Computed values

With r2SCAN, we obtain for TiTa2Nb2Ru5 (space group P4/mmm) (+3% biaxial strain in the (001) plane, other dimensions held) a DOS near EF (about ±0.2 eV) of 0.930 states/eV per atom, a strain energy of 44.38 meV atom⁻¹ and an average in-plane normal stress (+ tensile, − compressive) of 14.58 GPa.
Calculations on HfNbO4 (space group P4/mmm) with PBE yield a crystallographic density Dx of 8.706 g/cc, an average distance from each atom to its closest neighbor of 2.176 Å, an a-axis length of 3.573 Å, a cell parameter along the c axis of 5.010 Å and a mean distance between the niobium site and the 8 closest atoms of 2.173 Å.
In experiments on unstrained NbN (NaCl type, Fm-3m), the density is 8.4 g/cm³. In experiments on unstrained NbN (WC type, P-6m2), a = 2.95 Å (Nb-rich limit of homogeneity range). Calculations on WC-type NbN (space group P-6m2) (-3% biaxial strain in the (0001) plane) with r2SCAN yield an a-axis length of 2.864 Å, a cell parameter along the c axis of 2.909 Å, a crystallographic density Dx of 8.589 g/cc, an average distance from each atom to its closest neighbor of 2.202 Å, a shortest center-to-vertex distance in the N coordination polyhedron of 2.202 Å and a distance from N to its farthest first-shell neighbor of 2.202 Å.
As measured, MgZn2O3 (alloy, P63mc) has a band gap of 3.99 eV (film, optical transmission). With HSE06@PBE, we obtain for MgZn2O3 (space group #44) (external pressure of 10 GPa) a computed Eg^dir of 3.483 eV.
With PET-OMAD-S (machine-learned potential), we obtain for KNa2Cl3 (space group #71) (+1% uniaxial strain parallel to [100]) a mean atomic volume of 25.1 A^3/atom.
Calculations on Hf2NbO6 (space group P-3m1) with r2SCAN yield a crystallographic density Dx of 9.574 g/cc, an average distance from each atom to its closest neighbor of 2.168 Å, an a-axis length of 3.536 Å, a cell parameter along the c axis of 8.743 Å and a mean distance between the niobium site and the 8 closest atoms of 2.165 Å.
With PBE0@PBE, we obtain for ordered Ga0.5Al0.5Sb (space group #156) (-1.5% uniaxial strain parallel to [11-20]) a computed band-gap energy of 1.57 eV.
With r2SCAN+SOC, we obtain for Li2AuGa (space group #216) (external pressure of 5 GPa) a softest optical mode frequency at q = 0 (negative if unstable) of 152.4 1/cm.
With r2SCAN, we obtain for ordered In0.25Ga0.75Sb (space group #121) (Fmm2-ordered) an energy difference ΔE with respect to the P-4m2 ordered configuration of -1.592 meV atom⁻¹.
Calculations on Ni4GeS8 (space group F-43m) with RPBE yield a DOS near EF (about ±0.4 eV) of 0.652 states/eV per atom.
Calculations on ordered In0.75Ga0.25N (space group #186) ((10-10)-plane biaxial strain: +2%) with GFN1-xTB (tight binding) yield a mean atomic volume of 16.4 A^3/atom.
With PBE, we obtain for monoclinic rubidium dihydrogen phosphate (space group #14) a bulk modulus B0 of 22 GPa.